Calculated properties

We ran PBEsol+DMFT at 600 K with a fixed double counting, paramagnetic on C3 N6 Ti2 (R-3c, No. 167) (double counting: fixed, bands: pbesol, kelvin: 600) and found that its DMFT-calculated electronic gap of the paramagnet is 0.0 eV, its m*/m_band (DMFT) is 2.29, its DMFT-calculated electronic heat capacity coefficient per f.u. is 57.0 mJ/(mol K²), its maximum single-axis long-lived local moment of the paramagnetic phase from DMFT is 0.68 μ_B and its maximum instantaneous local moment along a single axis (DMFT) is 1.45 μ_B.
When C2 Hf3 V2 (I4/mmm, No. 139) (double counting: fixed, bands: pbesol, kelvin: 300) is calculated with PBEsol+DMFT at 300 K with a fixed double counting, paramagnetic, the DMFT-calculated electronic gap of the paramagnet is 0.0 eV, the m*/m_band (DMFT) is 1.64, the DMFT-calculated electronic heat capacity coefficient per f.u. is 32.4 mJ/(mol K²), the maximum single-axis long-lived local moment of the paramagnetic phase from DMFT is 0.55 μ_B and the maximum instantaneous local moment along a single axis (DMFT) is 2.04 μ_B.
When C14 TiFe₂ is calculated with PBEsol+DMFT at 600 K with a fixed double counting, paramagnetic, the DMFT-calculated electronic gap of the paramagnet is 0.0 eV, the m*/m_band (DMFT) is 1.88, the DMFT-calculated electronic heat capacity coefficient per f.u. is 27.9 mJ/(mol K²), the maximum instantaneous local moment along a single axis (DMFT) is 1.98 μ_B and the maximum single-axis long-lived local moment of the paramagnetic phase from DMFT is 0.79 μ_B.
We ran PBEsol+DMFT at 600 K with a fixed double counting, paramagnetic on NbFeGe (Pnma) (double counting: fixed, bands: pbesol, kelvin: 600) and found that its DMFT-calculated electronic gap of the paramagnet is 0.0 eV, its m*/m_band (DMFT) is 3.33, its DMFT-calculated electronic heat capacity coefficient per f.u. is 44.9 mJ/(mol K²), its maximum single-axis long-lived local moment of the paramagnetic phase from DMFT is 1.40 μ_B and its maximum instantaneous local moment along a single axis (DMFT) is 2.13 μ_B.
We ran r2SCAN+DMFT at 600 K with a fixed double counting, paramagnetic on H1 S1 Ti1 (P-6m2, No. 187) (double counting: fixed, bands: r2scan, kelvin: 600) and found that its DMFT-calculated electronic gap of the paramagnet is 0.0 eV, its m*/m_band (DMFT) is 1.23, its DMFT-calculated electronic heat capacity coefficient per f.u. is 5.6 mJ/(mol K²), its maximum single-axis long-lived local moment of the paramagnetic phase from DMFT is 0.17 μ_B and its maximum instantaneous local moment along a single axis (DMFT) is 1.56 μ_B.
When B4 Cr1 Mo1 (R-3m, No. 166) (double counting: fixed, bands: r2scan, kelvin: 600) is calculated with r2SCAN+DMFT at 600 K with a fixed double counting, paramagnetic, the DMFT-calculated electronic gap of the paramagnet is 0.0 eV.
When Cr3 Mn1 Si4 (R3, No. 146) (double counting: fixed, bands: r2scan, kelvin: 600) is calculated with r2SCAN+DMFT at 600 K with a fixed double counting, paramagnetic, the DMFT-calculated electronic gap of the paramagnet is 0.0 eV, the maximum single-axis long-lived local moment of the paramagnetic phase from DMFT is 0.71 μ_B and the maximum instantaneous local moment along a single axis (DMFT) is 2.01 μ_B.
When F1 La1 Na1 O5 V2 (Pmma, No. 51) (double counting: following, bands: r2scan, kelvin: 600) is calculated with r2SCAN+DMFT at 600 K, paramagnetic, the DMFT-calculated electronic gap of the paramagnet is 0.0 eV, the maximum single-axis long-lived local moment of the paramagnetic phase from DMFT is 1.11 μ_B and the maximum instantaneous local moment along a single axis (DMFT) is 1.77 μ_B.
When Fe1 Si1 Y1 (P4/nmm, No. 129) (double counting: fixed, bands: r2scan, kelvin: 600) is calculated with r2SCAN+DMFT at 600 K with a fixed double counting, paramagnetic, the DMFT-calculated electronic gap of the paramagnet is 0.0 eV, the maximum single-axis long-lived local moment of the paramagnetic phase from DMFT is 1.20 μ_B and the maximum instantaneous local moment along a single axis (DMFT) is 2.07 μ_B.
We ran PBEsol+DMFT at 600 K with a fixed double counting, paramagnetic on Fe1 Pd2 (I4/mmm, No. 139) and found that its DMFT-calculated electronic gap of the paramagnet is 0.0 eV, its maximum instantaneous local moment along a single axis (DMFT) is 3.03 μ_B and its maximum single-axis long-lived local moment of the paramagnetic phase from DMFT is 2.89 μ_B.
When CsTi3Bi5 (P6/mmm) (double counting: fixed, kelvin: 600) is calculated with PBEsol+DMFT at 600 K with a fixed double counting, paramagnetic, the DMFT-calculated electronic gap of the paramagnet is 0.0 eV, the m*/m_band (DMFT) is 1.20, the DMFT-calculated electronic heat capacity coefficient per f.u. is 17.3 mJ/(mol K²), the maximum single-axis long-lived local moment of the paramagnetic phase from DMFT is 0.30 μ_B and the maximum instantaneous local moment along a single axis (DMFT) is 1.66 μ_B.
When Mn1 Ni10 V4 (Immm, No. 71) (double counting: fixed, bands: r2scan, kelvin: 600) is calculated with r2SCAN+DMFT at 600 K with a fixed double counting, paramagnetic, the DMFT-calculated electronic gap of the paramagnet is 0.0 eV, the DMFT local moment m_loc on long timescales is 1.74 μ_B and the DMFT local moment μ_loc (instantaneous) is 2.61 μ_B.
When hexagonal Co₂Ge (P6₃/mmc, No. 194) (double counting: fixed, bands: r2scan, kelvin: 600) is calculated with r2SCAN+DMFT at 600 K with a fixed double counting, paramagnetic, the DMFT-calculated electronic gap of the paramagnet is 0.0 eV, the maximum single-axis long-lived local moment of the paramagnetic phase from DMFT is 0.40 μ_B and the maximum instantaneous local moment along a single axis (DMFT) is 1.46 μ_B. Experimentally, Co2Ge (hexagonal, P63/mmc) has a band gap of 0 eV (metallic, no gap).
We ran PBEsol+DMFT at 600 K with a fixed double counting, paramagnetic on C7 Nb10 (C2/m, No. 12) and found that its DMFT-calculated electronic gap of the paramagnet is 0.0 eV, its m*/m_band (DMFT) is 1.09, its DMFT-calculated electronic heat capacity coefficient per f.u. is 15.6 mJ/(mol K²), its maximum instantaneous local moment along a single axis (DMFT) is 1.69 μ_B and its maximum single-axis long-lived local moment of the paramagnetic phase from DMFT is 0.08 μ_B.
When Fe1 Nb2 (Pmmm, No. 47) (double counting: fixed, bands: pbesol, kelvin: 600) is calculated with PBEsol+DMFT at 600 K with a fixed double counting, paramagnetic, the DMFT-calculated electronic gap of the paramagnet is 0.0 eV, the m*/m_band (DMFT) is 1.66, the DMFT-calculated electronic heat capacity coefficient per f.u. is 13.3 mJ/(mol K²), the maximum single-axis long-lived local moment of the paramagnetic phase from DMFT is 0.75 μ_B and the maximum instantaneous local moment along a single axis (DMFT) is 1.89 μ_B.
We ran r2SCAN+DMFT at 600 K with a fixed double counting, paramagnetic on Zr3Co2Pd2Sn3 (I-4m2) (double counting: fixed, bands: r2scan, kelvin: 600) and found that its DMFT-calculated electronic gap of the paramagnet is 0.0 eV, its maximum single-axis long-lived local moment of the paramagnetic phase from DMFT is 1.35 μ_B and its maximum instantaneous local moment along a single axis (DMFT) is 1.69 μ_B.
We ran r2SCAN+DMFT at 300 K with a fixed double counting, paramagnetic on Co1 Zn1 (P4/mmm, No. 123) (double counting: fixed, bands: r2scan, kelvin: 300) and found that its DMFT-calculated electronic gap of the paramagnet is 0.0 eV, its maximum single-axis long-lived local moment of the paramagnetic phase from DMFT is 0.50 μ_B and its maximum instantaneous local moment along a single axis (DMFT) is 1.42 μ_B.
We ran r2SCAN+DMFT at 600 K with a fixed double counting, paramagnetic on Fe1 Pd1 Sb4 (P2/m, No. 10) (double counting: fixed, bands: r2scan, kelvin: 600) and found that its DMFT-calculated electronic gap of the paramagnet is 0.0 eV, its maximum single-axis long-lived local moment of the paramagnetic phase from DMFT is 0.63 μ_B and its maximum instantaneous local moment along a single axis (DMFT) is 1.72 μ_B.
We ran PBEsol+DMFT at 600 K with a fixed double counting, paramagnetic on N7 Ni1 Ti6 (P2₁/m, No. 11) (double counting: fixed, bands: pbesol, kelvin: 600) and found that its DMFT-calculated electronic gap of the paramagnet is 0.0 eV, its m*/m_band (DMFT) is 2.44, its DMFT-calculated electronic heat capacity coefficient per f.u. is 52.0 mJ/(mol K²), its maximum single-axis long-lived local moment of the paramagnetic phase from DMFT is 0.59 μ_B and its maximum instantaneous local moment along a single axis (DMFT) is 1.45 μ_B.
We ran PBEsol+DMFT at 600 K with a fixed double counting, paramagnetic on Fe10 Mo2 Tb1 (Immm, No. 71) (double counting: fixed, kelvin: 600) (remark: 4f levels left out; 4f moments left out) and found that its DMFT-calculated electronic gap of the paramagnet is 0.0 eV, its m*/m_band (DMFT) is 3.20, its DMFT-calculated electronic heat capacity coefficient per f.u. is 214.8 mJ/(mol K²), its DMFT local moment m_loc on long timescales is 1.90 μ_B and its DMFT local moment μ_loc (instantaneous) is 2.45 μ_B.
We ran r2SCAN+DMFT at 600 K with a fixed double counting, paramagnetic on As1 C1 Cr3 (Cmcm, No. 63) (double counting: fixed, bands: r2scan, kelvin: 600) and found that its DMFT-calculated electronic gap of the paramagnet is 0.0 eV.
We ran PBEsol+DMFT at 600 K with a fixed double counting, paramagnetic on Co4 Ge6 La1 (I-42m, No. 121) and found that its DMFT-calculated electronic gap of the paramagnet is 0.0 eV, its m*/m_band (DMFT) is 1.23, its DMFT-calculated electronic heat capacity coefficient per f.u. is 14.4 mJ/(mol K²), its maximum instantaneous local moment along a single axis (DMFT) is 1.37 μ_B and its maximum single-axis long-lived local moment of the paramagnetic phase from DMFT is 0.09 μ_B.
When Mn3 Si1 (Pm-3n, No. 223) (double counting: fixed, bands: pbesol, kelvin: 600) is calculated with PBEsol+DMFT at 600 K with a fixed double counting, paramagnetic, the DMFT-calculated electronic gap of the paramagnet is 0.0 eV, the DMFT local moment m_loc on long timescales is 2.01 μ_B and the DMFT local moment μ_loc (instantaneous) is 2.73 μ_B. Experimentally, Mn3 Si1 (Fm-3m) has a band gap of 0 eV (a metal, no gap).
We ran r2SCAN+DMFT at 600 K with a fixed double counting, paramagnetic on Hf3 K5 Te14 Ti4 (P-3m1, No. 164) (double counting: fixed, bands: r2scan, kelvin: 600) and found that its DMFT-calculated electronic gap of the paramagnet is 0.0 eV, its maximum single-axis long-lived local moment of the paramagnetic phase from DMFT is 1.04 μ_B and its maximum instantaneous local moment along a single axis (DMFT) is 1.72 μ_B.
When Al6 Cu1 Fe2 Pd3 (Immm, No. 71) (double counting: fixed, bands: pbesol, kelvin: 600) is calculated with PBEsol+DMFT at 600 K with a fixed double counting, paramagnetic, the DMFT-calculated electronic gap of the paramagnet is 0.0 eV, the m*/m_band (DMFT) is 2.87, the DMFT-calculated electronic heat capacity coefficient per f.u. is 44.0 mJ/(mol K²), the maximum single-axis long-lived local moment of the paramagnetic phase from DMFT is 1.13 μ_B and the maximum instantaneous local moment along a single axis (DMFT) is 1.89 μ_B.
We ran r2SCAN+DMFT at 600 K with a fixed double counting, paramagnetic on Al1 Fe6 V1 Zr4 (P-3m1, No. 164) (double counting: fixed, bands: r2scan, kelvin: 600) and found that its DMFT-calculated electronic gap of the paramagnet is 0.0 eV, its maximum single-axis long-lived local moment of the paramagnetic phase from DMFT is 0.59 μ_B and its maximum instantaneous local moment along a single axis (DMFT) is 1.86 μ_B.
When Mn6 Nb2 Ti3 Zn1 (P-1, No. 2) (double counting: fixed, bands: r2scan, kelvin: 600) is calculated with r2SCAN+DMFT at 600 K with a fixed double counting, paramagnetic, the DMFT-calculated electronic gap of the paramagnet is 0.0 eV, the maximum single-axis long-lived local moment of the paramagnetic phase from DMFT is 0.81 μ_B and the maximum instantaneous local moment along a single axis (DMFT) is 2.24 μ_B.
We ran PBEsol+DMFT at 600 K with a fixed double counting, paramagnetic on Co3 Ni1 (I4/mmm, No. 139) and found that its DMFT-calculated electronic gap of the paramagnet is 0.0 eV, its m*/m_band (DMFT) is 2.27, its DMFT-calculated electronic heat capacity coefficient per f.u. is 62.2 mJ/(mol K²), its maximum instantaneous local moment along a single axis (DMFT) is 1.64 μ_B and its maximum single-axis long-lived local moment of the paramagnetic phase from DMFT is 0.86 μ_B.
We ran PBEsol+DMFT at 600 K with a fixed double counting, paramagnetic on La2MnCo17Ge4Si4 (Fmmm) (double counting: fixed, bands: pbesol, kelvin: 600) and found that its DMFT-calculated electronic gap of the paramagnet is 0.0 eV, its DMFT local moment m_loc on long timescales is 2.13 μ_B and its DMFT local moment μ_loc (instantaneous) is 2.75 μ_B.
When YCr2Si2 (I4/mmm) (j: 0.5, double counting: fixed, bands: pbesol, kelvin: 600) is calculated with PBEsol+DMFT at 600 K with J = 0.5 eV and a fixed double counting, paramagnetic, the DMFT-calculated electronic gap of the paramagnet is 0.0 eV, the m*/m_band (DMFT) is 1.87, the DMFT-calculated electronic heat capacity coefficient per f.u. is 40.1 mJ/(mol K²), the maximum single-axis long-lived local moment of the paramagnetic phase from DMFT is 0.94 μ_B and the maximum instantaneous local moment along a single axis (DMFT) is 2.11 μ_B.
We ran PBEsol+DMFT at 600 K with a fixed double counting, paramagnetic on Fe11 Nb6 Zr2 (P-6m2, No. 187) (double counting: fixed, bands: pbesol, kelvin: 600) and found that its DMFT-calculated electronic gap of the paramagnet is 0.0 eV, its m*/m_band (DMFT) is 2.08, its DMFT-calculated electronic heat capacity coefficient per f.u. is 207.5 mJ/(mol K²), its maximum single-axis long-lived local moment of the paramagnetic phase from DMFT is 1.02 μ_B and its maximum instantaneous local moment along a single axis (DMFT) is 2.07 μ_B.
We ran r2SCAN+DMFT at 600 K with a fixed double counting, paramagnetic on Ti2In2N (R-3m) and found that its DMFT-calculated electronic gap of the paramagnet is 0.0 eV, its m*/m_band (DMFT) is 1.17, its DMFT-calculated electronic heat capacity coefficient per f.u. is 7.6 mJ/(mol K²), its maximum instantaneous local moment along a single axis (DMFT) is 1.54 μ_B and its maximum single-axis long-lived local moment of the paramagnetic phase from DMFT is 0.11 μ_B.